[GGA-PBEsol] barium lanthanum niobium oxide Ba2LaNbO6 (C2/m), Lu_{La} center, 1 in 4: theoretical maximum bandgap in the neighbourhood of the Fermi energy = 3.064 eV, theoretical gap between the highest occupied and lowest unoccupied levels = 3.064 eV
[SevenNet-0 (machine-learned potential)] BaMg6Ag2 (P4/mmm), neutral Mg-on-Ag antisite, 36-atom cell, from the pure elements: formation enthalpy = 0.5 eV
[rev-vdW-DF2] La2ScPd4Sb3 (C222): electronic density of states near the Fermi level (within about 0.4 eV) = 0.514 states/eV per atom
[DFT-LDA] ZnAlGaSe2S2 (P222): cell volume per atom = 21 A^3/atom
[r²SCAN+SOC] CuAu-type BiLi, (1 1 0) surface, 16.5 Å film (remark: doubtful: it includes the strain energy of another functional's geometry): surface energy σ = 0.3 J/m2
[DFT-LDA] intermetallic BaMg2AgIn (I4mm): electronic density of states near the Fermi level (within about 0.4 eV) = 0.717 states/eV per atom
[HSE] indium bismuth sulfide InBiS, Te_{S} center in a sheet, 1 in 12: VBM depth below vacuum = 5.2 eV
[r²SCAN] perovskite AlTi3C, Br_{C} center, 14.3% Br: length of lattice vector a = 4.230 Å, avg. dopant–NN distance (6 neighbors) = 2.344 Å, change in average atomic volume = 4.616 %
[r²SCAN] hafnium carbide Hf2C (R-3m): enthalpy of formation = -0.8 eV per atom
[DFT-LDA] intermetallic LaScZn4 (F-43m), Y_{Sc} center, 1 in 4: electronic density of states near the Fermi level (within about 0.4 eV) = 0.701 states/eV per atom
[optB86b-vdW] silver gold sulfide AgAuS2 (P-1), Cd_{Ag} center, 1 in 9 (remark: doubtful: it includes the strain energy of another functional's geometry): ΔE_sub = -0.7 eV
[DFT-LDA] intermetallic Y5IrZn4 (P4/mmm), (1 1 0) surface, 4.9 Å film: electronic density of states near the Fermi level (within about 0.2 eV) = 1.030 states/eV per atom
[GGA-PBEsol] CeNiZn (P-62m), (10-10) surface, 17.8 Å film: vacuum work function = 2.9 eV
[PBEsol+DMFT] tetragonal MoO2, (1 0 1) surface, 5.2 Å film: theoretical energy gap = 0.0 eV
[GGA-PBEsol] intermetallic BaSrZnBi2 (Cmc21): cell volume per atom = 34 A^3/atom
[r²SCAN] cobalt niobium germanide Co2NbGe2 (I4/mmm): cell volume per atom = 14 A^3/atom
[GGA-PBEsol] intermetallic Pt2Au2Cu3 (P-1) (remark: doubtful: it relaxed to a cell whose proportions differ from the given one's by over 8%): Debye temperature from elastic constants = 236.3 K
[GGA-PBEsol] iron cobalt boride Fe5Co3B4 (Cm), Vac_{Co}^{0} center (next to 4 B, 4 Co and 7 Fe), 36-atom cell, from the pure elements: formation enthalpy = 2.0 eV
[MACE-MPA-0 (machine-learned potential)] intermetallic NiSn4 (P4/nbm), (1 0 0) surface, 6.3 Å film: surface energy σ = 0.4 J/m2
[HSE] intermetallic Fe8Pt (I4/mmm), (1 0 0) surface, 12.8 Å film: total magnetic moment per atom = 2.7 μB per atom
[GGA-PBEsol] BiNbO4 (C2/c), W substituting for Nb, 1 in 4: ΔE_sub = 2.8 eV
[HSE12] indium aluminum nitride In4AlN5 (I-4m2): theoretical min. direct gap = 1.400 eV, reciprocal of the direction-averaged inverse hole effective mass = 0.310 m_0
[r²SCAN+rVV10] Fe2SrOSe2 (Pmmn), Na_{Sr} center, 1 in 4 (remark: not the ground state): net spin magnetic moment per cell = 33 μB, maximum local spin moment = 3.387 μB
[GGA-PBEsol] AlInBP3 (Pmn21), (1 1 0) surface, 10.5 Å film: surface energy σ = 1.0 J/m2
[r²SCAN] magnesium lanthanum antimonide Mg8LaSb6 (R-3), (10-11) surface, 13.3 Å film: surface energy σ = 0.6 J/m2
[GGA-PBEsol] perovskite-type Rh3CeB: cell volume per atom = 15 A^3/atom [measured: volume 14.56 Å³/atom (diffraction)]
[GGA-PBEsol] Eu2Ag2PAs (P-6m2), neutral Ag vacancy (next to 3 P), 24-atom cell: average outward displacement of the defect's nearest neighbors = -0.017 Å, maximum atomic displacement in the host lattice = 0.104 Å
[r²SCAN] Li2GeZrSe4 (P2/m): enthalpy of formation = -1.2 eV per atom
[GGA-PBEsol] intermetallic TiCo6Al (P4/mmm), Vac_{Co}^{0} center (next to 2 Al, 8 Co and 2 Ti), 32-atom cell: electronic density of states near the Fermi level (within about 0.4 eV) = 1.275 states/eV per atom, spin polarization around the Fermi energy = -58.91 %, net spin magnetic moment per cell = 23.9 μB, maximum local spin moment = 1.394 μB
[HSEsol] yttrium silver nickel germanide Y2AgNi3Ge4 (C222), Zn_{Ge} center (site 2 of 3), 1 in 12: electronic density of states near the Fermi level (within about 0.4 eV) = 0.358 states/eV per atom
[MS0] AlSiP3 (Pnma), (1 0 0) surface, 8.8 Å film (remark: doubtful: the cells may differ in a second way, such as a distortion that only some of them made, so their differences needn't come from the stated change): VBM depth below vacuum = 5.1 eV
[HSE] fergusonite NbLaO4: theoretical maximum bandgap in the neighbourhood of the Fermi energy = 5.476 eV, theoretical gap between the highest occupied and lowest unoccupied levels = 5.476 eV [measured: optical gap 4.35 eV (from a fit that allows for excitons, at an unstated temperature, by diffuse reflectance, on a powder)]